Simulation summary

At the GW (G₀W₀@PBEsol) level, GaAlO$_3$ (space group R3c) ((0001)-plane biaxial strain: +1%) shows a calculated band gap of 6.31 eV. Experiment gives GaAlO3 (alloy, R-3c) a band gap of 6.45 eV (film, XPS energy-loss onset).
At the HSE06 hybrid DFT level, Pb$_2$SSe (space group R-3m) shows a calculated band gap of 0.90 eV. As measured, PbS0.5Se0.5 (alloy, Fm-3m) has a band gap of 0.33 eV (300 K).
At the DFT (PBE) level, SnPbHf$_2$O$_6$ (space group Amm2) shows a calculated band gap of 2.31 eV.
At the r2SCAN0 level, Al$_3$As$_2$Sb (space group Pm) shows a calculated band gap of 2.58 eV.